Calculated properties

At the r²SCAN level, the (0 1 0) facet of Pd2Sc7Se2 (#44) (top layer Sc, then Sc and Sc) shows a vacuum work function of 3.48 eV.

According to HSE06, Sr_Cs in caesium hexafluorozirconate (Cs2ZrF6) (#164) (remark: further charges may be stable) has a trap level E_t − E_v (0/+) of 8.27 eV, a donor ionization energy (0/+) of 0.95 eV, an acceptor ionization energy (-/0) of 8.79 eV and a trap depth E_c − E_t (-/0) of 0.43 eV.

According to r²SCAN, V_Sc^0 in SnSc3B (#221) (Sc-rich growth conditions) has an energy of formation of 4.06 eV.

According to r2SCAN with HSE06 band edges, V_N in BeGeN2 (#33) (site 4a: 0.07 0.12 0.37) (remark: further charges may be stable) has a no-phonon line energy for hole trapping by the defect in charge state 0 of 3.14 eV, a relaxation energy E_rel (hole capture, initial charge 0) of 0.69 eV, a ⟨ħω⟩ (h⁺ capture, initial q = 0) of 70 meV, a lower bound on the Huang–Rhys factor S for hole capture in charge state 0 of 9.8, a classical barrier height E_b for nonradiative h⁺ capture at q = 0 of 2.18 eV and a luminescence band maximum for radiative capture of a hole by the defect with charge 0 of 2.45 eV.

Experimentally, WS2 (R3m) has a volume of 17.74 Å³/atom (diffraction). At the r2SCAN+rVV10 level, 3R-tungsten disulphide shows an atomic volume of 18.1 A^3/atom.

At the r2SCAN+rVV10 with HSE06 band edges level, In_Cd in ZnCd4Te5 (#160) (3a site (0, 0, 0.2), most favorable growth conditions for the defect) shows a midgap formation energy of 0.02 eV.

According to r²SCAN, a self-localized hole in alpha-strontium monoaluminate has a trapping energy E_trap of 1.03 eV, a level position above the VBM of 2.50 eV, a lattice deformation energy of 1.47 eV and a migration barrier of 0.50 eV.

At the r²SCAN level, Si_Y-O_i in cubic yttrium(III) oxide (#206) shows a binding energy E_b (isolated defects minus complex) for (Si_Y-O_i)^+ from Si_Y^+ + O_i^0 of 0.47 eV, a binding energy E_b (isolated defects minus complex) for (Si_Y-O_i)^- from Si_Y^+ + O_i^2- of 0.93 eV and a binding energy E_b (isolated defects minus complex) for (Si_Y-O_i)^3- from Si_Y^- + O_i^2- of -0.17 eV.

According to r2SCAN with HSE06 band edges, C_O in Hf3O3N2 (#8) (site 2a: 0.11 0 0.18) (remark: further charges may be stable) has a zero-phonon line for electron capture in charge state +4 of 2.36 eV, a reorganisation energy λ for electron capture by a centre of charge +4 of 0.75 eV, a ⟨ħω⟩ (e⁻ capture, initial q = +4) of 64 meV, a Huang–Rhys factor (lower bound) for electron capture in the +4 charge state of 11.8, a classical electron capture barrier for charge state +4 of 0.85 eV and a vertical emission energy for radiative electron capture by the +4 state of 1.61 eV.

According to r²SCAN, the (112) surface of YVO4 (Cmcm) (ending in O over O) has a calculated surface band gap of 2.95 eV.

At the r2SCAN+rVV10 level, the (001) surface of AgCu2SbTe4 (I-42m) (ending in half a plane of Cu over 2 Te) shows a vacuum work function of 4.79 eV.

At the HSE06 level, Hf on Si's site next to interstitial F in alpha-quartz SiO2 (P3221) (remark: Hf_Si–F_i(+1) can rearrange into a lower defect; Hf_Si–F_i can rearrange into a lower defect; the host may rearrange around Hf_Si–F_i(+1); F_i(+1) can rearrange into a lower defect; F_i can rearrange into a lower defect) shows a binding energy E_b (isolated defects minus complex) for (Hf_Si-F_i)^+ from Hf_Si^0 + F_i^+ of 0.72 eV.

According to r²SCAN, V_Ta^0 in Zn2Ta3N (#213) (Ta-rich growth conditions) has an energy of formation of 2.95 eV.

According to r2SCAN with HSE06 band edges, As_i in holmium orthoarsenate (HoAsO4) (#141) has a zero-phonon line for electron capture in charge state +3 of 3.69 eV, a reorganisation energy λ for electron capture by a centre of charge +3 of 2.56 eV, a vertical emission energy for radiative electron capture by the +3 state of 1.13 eV and a luminescence band width at 300 K for capture of an electron by the defect with charge +3 of 0.91 eV.

According to HSE06, the (1 1 2) facet of MgCu2SiSe2S2 (#42) (top layer Cu2SeS, then MgSiSeS, from the bulk band edges) has a VBM depth below vacuum of 6.09 eV.

At the HSE06 level, the (001) surface of Sr2WO5 (C2/c) (ending in half a plane of O over Sr, from the bulk band edges) shows an EA of 1.57 eV.

According to HSE06, the (1 1 0) facet of strontium zirconium oxide (SrZrO3) (#63) (top layer 2 O, then O, from the bulk band edges) has a VBM depth below vacuum of 7.01 eV.

According to r2SCAN with HSE06 band edges, Li_Cd in Cd2K3SbO6 (#12) (growth conditions most conducive to defect formation) (remark: further charges may be stable) has a formation energy in the +1 charge state with the Fermi level at the valence band maximum of 1.62 eV, a formation energy in the 0 charge state with the Fermi level at the valence band maximum of 1.44 eV and a formation energy in the -1 charge state with the Fermi level at the valence band maximum of 2.43 eV.

According to r2SCAN with HSE06 band edges, F_Se in Ga2CuAsSe2 (#119) (growth conditions most conducive to defect formation) has a midgap formation energy of 1.69 eV.

According to HSE06, Y_Al-H_i in aluminium nitride (AlN) has a total magnetic moment in charge state +1 of 0 Bohr magnetons and a total magnetic moment in charge state -1 of 0 Bohr magnetons.

At the r²SCAN level, diffusion of interstitial H in 3C-carborundum (q=+1) (remark: this method missed its lab check) shows a migration energy E_m for 3D transport of 0.55 eV.

At the r2SCAN+rVV10 level, WNb2Se6 (#12) shows an exfoliation energy normalised by in-plane area of 23.4 meV/Å², an exfoliation energy E_exf of 80 meV atom⁻¹, an E_exf (lower-energy stacking) of 24.7 meV/Å², a Fermi-level DOS of the isolated layer of 0.29 per eV per atom and a monolayer band overlap of 0.08 eV.

At the r2SCAN with HSE06 band edges level, P_Ga in Ga5P3Se3 (#25) (site 1a: 0 0 0) (remark: further charges may be stable) shows an acceptor ionization energy (-/0) of 1.15 eV, a trap depth E_c − E_t (-/0) of 0.44 eV, a trap level E_t − E_v (2-/-) of 1.58 eV and a trap depth E_c − E_t (2-/-) of 0.01 eV.

At the r²SCAN level, the (1 0 0) facet of InPd2Dy2 (#127) (top layer In, then Pd) shows a vacuum work function of 4.13 eV.